Calculated properties

According to PET-OMAD-S (machine-learned potential), NbMoSi4 in C2/m, monoclinic has a volume per atom of 13.8 Å³/atom.
According to DD-PBE0, AlYO3 in R-3, rhombohedral has a calculated smallest direct gap of 7.319 eV.
At the TASK level, MgCdSSe in P3m1, trigonal (at p = 1.5 GPa) shows a directional harmonic mean hole mass ⟨1/m_h*⟩⁻¹ of 0.617 m_e.
At the GGA-PBEsol level, Ba2La4SO7 in R3m, rhombohedral shows a calculated band-gap energy of 3.43 eV.
At the r²SCAN level, MgZr3N4 in I4/mmm, tetragonal shows a unit-cell edge length a of 4.528 Å, a lattice parameter c of 9.107 Å, a crystal density of 6.295 g/cm3 and a mean distance to the closest neighbouring atom of 2.257 Å.
According to PET-MAD-S 1.6+D3(BJ) (machine-learned potential), SrCu2Te2 in I4/mmm, tetragonal (+2.4% axial strain along [100] at fixed cross-section) has a ΔE vs. the undeformed cell of 4.526 meV atom⁻¹ and an applied uniaxial stress (σ > 0 for tension) of 2.477 GPa.
According to MACE-MPA-0 (machine-learned potential), BaMg5P4 in P-3m1, trigonal (+0.75% [1-100] uniaxial strain) has a ΔE vs. the undeformed cell of 0.163 meV atom⁻¹ and an applied uniaxial stress (σ > 0 for tension) of 0.316 GPa.
According to HSE12s, Cr4PtGaS8 in F-43m, cubic (remark: doubtful: the run may have ended in a false, metastable or unconverged electronic or spin state) has a calculated band-gap energy of 0.00 eV.
At the HISS level, AgLiCdO2 in C2/m, monoclinic shows a calculated smallest direct gap of 1.834 eV.
At the DFT-LDA level, GeZr2S3Se3 in P3m1 (+1.5% biaxial strain in the (10-10) plane) shows a ΔE vs. the undeformed cell of 2.537 meV atom⁻¹ and a mean in-plane normal stress in the tension-positive convention of 1.198 GPa.
According to DFT-LDA, Ga2SeTe2 in Imm2, orthorhombic has an E_f of -0.35 eV per atom.
According to LAK, Hg3NI3 in Pm, monoclinic has a calculated smallest direct gap of 0.396 eV.
At the HISS level, Cd4S3Te in Amm2 shows a calculated band-gap energy of 1.50 eV.
According to r²SCAN, AlRh2Ni in P4/mmm, tetragonal (remark: doubtful: a missing or small moment may come from starting with too little spin, or none) has a D(E) averaged from about 0.4 eV below to about 0.4 eV above E_F of 0.901 states/eV per atom.
According to GGA-PBEsol, ZrIr2Zn in Fm-3m, cubic (lattice parameters set to ZrCu2Zn values) has an electron-phonon interaction constant lambda of 0.046 and a mean free path of electrons at 300 K of 60.30 nm.
At the r²SCAN level, Rh2CuTi3 in Cmmm, orthorhombic (lattice parameters set to Rh2CuAl3 values) (remark: without LO-TO splitting) shows a highest-frequency Γ mode without LO–TO splitting of 323 1/cm.
According to r²SCAN, LaMo2C2 in I4/mmm has a volume per atom of 15.2 Å³/atom.
According to r²SCAN, Sc3BiSbTe in C2/c has a D(E) averaged from about 0.4 eV below to about 0.4 eV above E_F of 0.465 states/eV per atom, a maximum zone-centre phonon frequency ω_max of the modelled cell of 218.6 1/cm and a formation energy referenced to the Immm phases of Sc3Sb2Te and Sc3Bi2Te of 0.089 meV atom⁻¹.
At the SevenNet-l3i5 (machine-learned potential) level, Pd5In7 in I4mm shows a stiffness matrix element C44 of 18.23 GPa, an isotropic Poisson ratio (VRH) of 0.401, a v_L (polycrystal) of 3.587 km/s, a speed of sound (shear waves, polycrystal) of 1.459 km/s and a Θ_D (elastic) of 177.3 K.
According to PBEsol+DMFT, ZrWV4 in F-43m, cubic has a maximum PM-phase persistent d-shell moment of 0.231 μB, a highest instantaneous on-site magnetic moment of the d electrons of 1.885 μB and a quasiparticle mass enhancement factor m*/m_b of 1.196.
At the GGA-PBEsol level, wurtzite GaP in P6_3mc, hexagonal shows a volume per atom of 20.1 Å³/atom. In experiments on GaP (F-43m), the volume is 20.24 Å³/atom (diffraction).
According to SCAN, Cu2CdSnS2Se2 in Fmm2, orthorhombic (remark: doubtful: it includes the strain energy of another functional's geometry) has an E_f of -0.45 eV per atom.
At the PET-OMat-S (machine-learned potential) level, Ba2Rh2Zn in R-3m shows a lowest zone-center optical phonon frequency (negative if imaginary) of 24.74 1/cm.
According to GGA-PBEsol, ScHfNO2 in I2_12_12_1, orthorhombic has an incompressibility of 205 GPa.
According to HSE, Cu6ZnGe in P-6m2, hexagonal has a D(E) averaged from about 0.2 eV below to about 0.2 eV above E_F of 0.258 states/eV per atom.
At the GLLB-SC level, BaSn3Te4 in Cmmm, orthorhombic (remark: doubtful) shows an effective mass of electrons of 0.14 m_e.
According to PET-OMat-S (machine-learned potential), InAgSeTe in R-3m, rhombohedral has a stiffness matrix element C11 of 38.26 GPa, a stiffness matrix element C12 of 53.66 GPa, a stiffness matrix element C13 of 13.77 GPa, a stiffness matrix element C33 of 34.32 GPa and a stiffness matrix element C44 of 3.18 GPa.
At the r2SCAN+SOC level, AuCd5 in P-62m shows a volume per atom of 20.0 Å³/atom.
At the GGA-PBEsol level, ZrCu3 in P63/mmc shows a D(E) averaged from about 0.2 eV below to about 0.2 eV above E_F of 0.738 states/eV per atom.
According to GGA-PBEsol, BaRaSe2 in P4/mmm, tetragonal (m/n superlattice, m = 1, n = 1) has a shear modulus (VRH average) of 21.36 GPa, a Young's modulus E in the Hill approximation of 54.13 GPa, an isotropic Poisson ratio (VRH) of 0.267, a v_L (polycrystal) of 3.382 km/s, a speed of sound (shear waves, polycrystal) of 1.906 km/s and a Θ_D (elastic) of 189.8 K.
According to DFT-LDA, AgNCO in Cmcm (+1.6% biaxial strain in the (010) plane) (remark: doubtful: it relaxed to a cell whose proportions differ from the given one's by over 8%; without LO-TO splitting) has a highest-frequency Γ mode without LO–TO splitting of 2159 1/cm.
According to LAK, Sr2AlGeP in P2_1/m, monoclinic (lattice parameters set to Ca2AlGeP values) (remark: doubtful: the gap is so narrow that the bands may be crossed or inverted) has a calculated smallest direct gap of 0.125 eV.